- CoLu6O12 (R-3): OFR2 density of states within about 0.4 eV of the Fermi energy 0.568 states/eV per atom, spin polarization near E_F -47.92 %, max. atomic spin moment m_s 1.360 μB
- SrCaRu2Si2 (P4mm): r2SCAN calculated band-gap energy 0.00 eV
- ilmenite-type magnesium metagermanate (R-3), under uniaxial strain of -1% in the [0001] direction: AM05 cell volume per atom 9.7 Å³/atom; vs measured: unstrained MgGeO3 (R-3): volume 9.67 Å³/atom (diffraction)
- Hf2MnVPt4 (Cmmm): r²SCAN+rVV10 magnetization M 0.83 μB/atom
- Bi3SSb2 (P-3m1): LDA bulk elastic modulus 67 GPa
- ordered Ge0.5Si2.5C (Pmm2), under uniaxial strain of +3.6% in the [100] direction: PBEsol (remark: doubtful: it relaxed to a cell whose proportions differ from the given one's by over 8%; without LO-TO splitting) ω_max(Γ) 645 cm^-1
- LaAuZnSb2 (P3m1): HSE06 minimum optical phonon frequency ω_min at the Γ point (imaginary modes negative) 55.93 cm^-1
- Ag2HgSSe3Si (Cm): PBEsol Hill-averaged shear modulus G_H 14.25 GPa, isotropic Young's modulus in the Voigt–Reuss–Hill (VRH) scheme 39.03 GPa, ν_VRH 0.370, polycrystalline longitudinal sound velocity 3.350 km s⁻¹, S-wave velocity of the polycrystalline material 1.522 km s⁻¹